Calculated properties

GaSb in I-4m2, no. 119, selenium atom occupying an antimony lattice site (SeSb), doped at 1 in 16, biaxially strained by +3% in the (001) plane / DFT-PBEsol / a-axis lattice constant: 4.452 Å / c: 5.926 Å / average of the 4 shortest interatomic distances from the doping site: 2.639 Å / ΔV/V (per-atom volumes): -0.268 %
ZrTiCoSi2 in I-4m2, no. 119 / DFT (r2SCAN) / density of states N(E) averaged over approximately EF ± 0.2 eV: 0.574 states/eV per atom / spin polarisation in the vicinity of the Fermi level: 53.65 % / maximum local spin moment: 1.187 μ_B
BeTiNi2 in P4/mmm, no. 123, tungsten atom occupying a titanium lattice site (WTi), dopant: W, 12.5% / DFT-PBEsol / a-axis lattice constant: 2.590 Å / c: 6.373 Å / average of the 12 shortest interatomic distances from the doping site: 2.600 Å / ΔV/V (per-atom volumes): 0.038 %
NbPSe in Immm, no. 71 / DFT (r2SCAN) / density of states N(E) averaged over approximately EF ± 0.2 eV: 0.421 states/eV per atom
half-Heusler ScPtSb, neutral scandium-on-antimony antisite defect (ScSb), cell size N_atoms = 24 / DFT-PBEsol / cell spin magnetic moment: 1.992 μ_B / maximum local spin moment: 0.233 μ_B
TaGa3 in I4/mmm, no. 139 / MACE-MPA-0 (machine-learned potential) / volume per atom: 15.7 Å³ per atom [expt.: volume 16.05 Å³/atom (diffraction)]
HfZrGeSiO8 in Pm, no. 6 / vdW-DF2 / ΔEf: -2.84 eV per atom
BaCu2PAs in I4mm, no. 107 / DFT-PBEsol / volume per atom: 19.3 Å³ per atom
CoPdAs (0 0 1) surface in Pnma, no. 62, 10.4 Å thick film / PET-OMat-S (machine-learned potential) / specific surface energy: 1.23 J m⁻²
VCr in Pm-3m, no. 221, platinum atom occupying a chromium lattice site (Pt_Cr), 1 out of 16 / PW91 / density of states N(E) averaged over approximately EF ± 0.4 eV: 0.785 states/eV per atom
ordered InSe0.5S0.5 in R3m, no. 160, two-dimensional structure, layer count 2 / optB88-vdW (remark: doubtful) / E_vac − E_CBM: 5.30 eV
CSi3 in R-3, no. 148 / RPBE (remark: doubtful: the cells may differ in a second way, such as a distortion that only some of them made, so their differences needn't come from the stated change) / volume per atom: 13.8 Å³ per atom